At the LDA against the same mixture relaxed again level, TiCo5 [#65] (compare: mixture) shows a formation energy with respect to competing phases (LDA) of -52 meV/atom.
According to r2SCAN+rVV10, a (101)-oriented chalcopyrite ZnSnP2 surface has a surface formation energy of 0.9 J m⁻².
According to r2SCAN meta-GGA, cubic K2SiF6 [Fm-3m] has a crystallographic density Dx of 2.81 g/cm3, a signed distance to the hull of all other phases (positive above) of -73 meV/atom and an E_coh of 4.71 eV/atom. As measured, it has a density of 2.7 g/cm³ (cubic hieratite).
According to the RPA on the spins' coupling (on r2SCAN+U's orbitals), CuMnCl3 [#15] (remark: too small to rank the orders) has an E_AFM − EFM (RPA) of 0.0 meV per magnetic atom.
At the r2SCAN meta-GGA level, EuIr2Al2 [P4/nmm] (remark: the magnetic order is undecided) shows a total magnetic moment per atom of 0.0 Bohr magnetons per atom.
According to r2SCAN meta-GGA, MnCoGa [#107] has a K0 of 157 GPa.
At the r2SCAN meta-GGA level, Gd2Ru2O7 [Fd-3m] shows a modulus of elasticity in shear of 92 GPa and a Young modulus of 240 GPa.
At the r2SCAN meta-GGA level, the (20-21) surface of CaNi3Zn2 [P6/mmm] (no spin) shows a WF of 3.8 eV.
At the r2SCAN meta-GGA level, Ca4N2BrF [#166] shows a total magnetic moment per atom of 0.0 Bohr magnetons per atom.
According to r2SCAN+rVV10, CrMoSe4 [#187] has a cell volume per atom of 21 Å3/atom.
At the r2SCAN+rVV10 level, CuGa3P2Se2 [#115] shows a crystallographic density Dx of 4.92 g/cm3, a signed distance to the hull of all other phases (positive above) of 8 meV/atom and an E_coh of 3.75 eV/atom.
According to GW (G0W0 from HSE06), anti-K2NiF4-type Ca4Sb2O has a theoretical bandgap of 2.2 eV.
According to r2SCAN+rVV10, Ag2BeSnTe4 [#82] has a modulus of elasticity in shear of 17 GPa and a Young modulus of 47 GPa.
At the PBEsol+DMFT at 600 K with a fixed double counting level, Fe7Co [#229] shows a DMFT magnetic-ion character of the band-edge states (lesser of the two edge values, 0 if there is no gap or a broad band defines it) of 0.00 %.
According to r2SCAN meta-GGA, Cd2OTe [#122] has a modulus of elasticity in shear of 15 GPa and a Young modulus of 41 GPa.
According to r2SCAN meta-GGA, a (112)-oriented CaAg9Al2 surface [#141] has a surface formation energy of 1.0 J m⁻².
According to r2SCAN meta-GGA, Co13Pt3 [#38] has a K0 of 227 GPa.
According to r2SCAN meta-GGA, O'3-NaNiO2 [#12] (remark: the magnetic order is undecided) has a site magnetic moment (max.) of 0.84 μB, a μ0M of 0.30 T and a lowest energy among non-FM spin configurations, referenced to FM of 0.0 meV per magnetic atom. Measurements on it find an ordered moment of 1 μB (monoclinic Jahn-Teller distorted layered structure, powder, for Ni, neutron diffraction).
According to r2SCAN meta-GGA, CuGeSiP3 [#9] has a theoretical smallest direct band-gap energy Eg,dir of 0.83 eV.
At the HSE06 hybrid DFT level, BaHf(BO3)2 [#167] shows a theoretical bandgap of 6.6 eV.
At the r2SCAN meta-GGA level, Zr2CuSb3 [P-4m2] shows a total magnetic moment per atom of 0.0 Bohr magnetons per atom.
According to GGA-PBEsol, ScTi2Co3 [#123] (remark: the magnetic order is undecided) has a site magnetic moment (max.) of 0.59 μB, a μ0M of 0.21 T, an absolute value of the spin polarization at EF of 5 % and a lowest energy among non-FM spin configurations, referenced to FM of 0.0 meV per magnetic atom.
According to r2SCAN meta-GGA, V4GaC2 [Cmcm] has a K0 of 217 GPa.
According to r2SCAN meta-GGA, the (111) surface of Fe5AlSi4 [P4/mmm] (no spin) has a surface formation energy of 2.5 J m⁻².
According to HSE06 hybrid DFT, Ba2ScCl7 [#4] has a theoretical bandgap of 5.1 eV.
At the HSE06 hybrid DFT level, Ca3Ga3N5 [P-1] shows a theoretical smallest direct band-gap energy Eg,dir of 2.91 eV and a theoretical energy gap including spin-orbit interaction of 2.91 eV.
At the r2SCAN meta-GGA level, a (110)-oriented CdSb2 surface [#98] shows a surface formation energy of 0.3 J m⁻².
According to r2SCAN meta-GGA, a (001)-oriented Si2C6H18S surface [#15] has a surface formation energy of 0.0 J m⁻².
According to r2SCAN meta-GGA, ZrNiPb [#216] has a crystallographic density Dx of 9.97 g/cm3, a signed distance to the hull of all other phases (positive above) of -121 meV/atom and an E_coh of 4.89 eV/atom.
At the r2SCAN meta-GGA level, HfCoSi [#62] shows a total magnetic moment per atom of 0.3 Bohr magnetons per atom.
According to derived from r2SCAN and from AFQMC on cohesion (with the RPA's size correction), Na2ZnS2 [#72] has a volume-normalised AFQMC cohesive energy of 0.1496 eV/Å³.
At the r2SCAN meta-GGA level, AlI3 [#12] shows a total magnetic moment per atom of 0.0 Bohr magnetons per atom.